Computed values

crystal, symmetry, system, measured, functional, remark, result
Mo4Cr2InO17, P-3m1, -, -, PBE+U, -, a 5.515 Å; c-axis length 14.16 Å
monoclinic MnFePd3Co3, #10, -, -, MACE-MPA-0 (machine-learned potential), -, mean atomic volume 13 A^3/atom
orthorhombic BC2N, #25, +4.5% strain applied along the [010] axis, -, PBE+D3, -, strain energy 29.15 meV atom⁻¹; uniaxial stress σ (positive in tension) 34.06 GPa
Ru5Ir, P-6m2, "+2.4% uniaxial strain along [1-100], other dimensions held", -, DFT-PBEsol, -, strain energy 13.39 meV atom⁻¹; uniaxial stress σ (positive in tension) 13.88 GPa
ZrTaNbVC4, R3m, +1% biaxial strain in the (0001) plane, -, DFT-PBEsol, -, Fermi-level density of states 0.447 states/eV per atom; strain energy 3.973 meV atom⁻¹; average in-plane stress (σxx + σyy)/2 (tensile > 0) 5.658 GPa
γ-LiBO2, -, -1.5% strain applied along the [001] axis, unstrained LiBO2 (P21/c): volume = 9.26 Å³/atom (diffraction), DFT-PBEsol, -, mean atomic volume 7 A^3/atom
trigonal K2PdC2, #164, +2.4% strain applied along the [0001] axis, "unstrained K2PdC2 (P-3m1): highest zone-centre phonon = 1850 cm⁻¹ (powder, Raman)", DFT-PBE, without LO-TO splitting, highest optical phonon frequency at Γ 1786 cm⁻¹
trigonal Se, #152, "(0001) biaxial strain, ε = -3%", unstrained Se (P3221): volume = 27.10 Å³/atom (diffraction), PBE+D3(BJ), -, mean atomic volume 23 A^3/atom
orthorhombic TiTaNbCo9, #38, +2% strain applied along the [100] axis, -, DFT-PBE, -, a 3.692 Å; cell parameter along the b axis 5.098 Å; c-axis length 15.29 Å; mean NN distance 2.530 Å; minimum distance from Co to its nearest neighbors 2.508 Å; first-shell Co bond distance (max.) 2.597 Å
orthorhombic SnSe, #63, -1% strain applied along the [100] axis, unstrained SnSe (Fm-3m): volume = 27.27 Å³/atom (diffraction), vdW-DF-C09, -, mean atomic volume 26 A^3/atom
Sr2BiTaO6, Amm2, -2% biaxial strain in the (010) plane, -, SevenNet-0 (machine-learned potential), -, strain energy 3.444 meV atom⁻¹; average in-plane stress (σxx + σyy)/2 (tensile > 0) -1.625 GPa
8H-ZnS, -, "(0001) biaxial strain, ε = -3%", -, MACE-MPA-0 (machine-learned potential), -, strain energy 18.10 meV atom⁻¹; average in-plane stress (σxx + σyy)/2 (tensile > 0) -5.014 GPa